First-principles data

Crystal & Space group & measured & Functional & Remark & Bulk modulus [GPa] \\
\hline
Cr6FeNi & Pm-3 & - & SevenNet-l3i5 (machine-learned potential) & - & 237 \\
I2SbSe16Ta3 & F222, orthorhombic & - & PET-OMat-S (machine-learned potential) & - & 15 \\
BeTe & F-43m & bulk modulus = 66.8 GPa (zinc blende (B3), powder, 300 K) & PBE & doubtful & 138 \\
ordered Bi2Se1.5Te1.5 & Pm, monoclinic & - & MACE-MPA-0+D3(BJ) (machine-learned potential) & - & 30 \\